DFT results

PBE+D3 run on Sr in Im-3m (remark: doubtful) finished: Drude plasma energy ħω_p averaged over directions = 2.525 eV
DFT-PBEsol run on Pd finished: Drude plasma energy ħω_p averaged over directions = 7.485 eV, direction-averaged ρλ = 4.042 10⁻¹⁶ Ω m² [observed: plasma energy 5.46 eV (Drude fit by eye to infrared optical constants)]
r2SCAN+rVV10 run on Pt in Fm-3m finished: Drude plasma energy ħω_p averaged over directions = 9.012 eV, direction-averaged ρλ = 3.546 10⁻¹⁶ Ω m² [observed: plasma energy 5.1 eV]
PW91 run on L10 PdCu finished: Drude plasma energy ħω_p averaged over directions = 5.725 eV, Drude ħω_p (ab-plane component) = 5.725 eV, Drude plasma frequency for light polarized along c = 5.725 eV, direction-averaged ρλ = 10.17 10⁻¹⁶ Ω m², (ρλ)_ab = 10.20 10⁻¹⁶ Ω m², ρλ along the c-axis = 10.11 10⁻¹⁶ Ω m²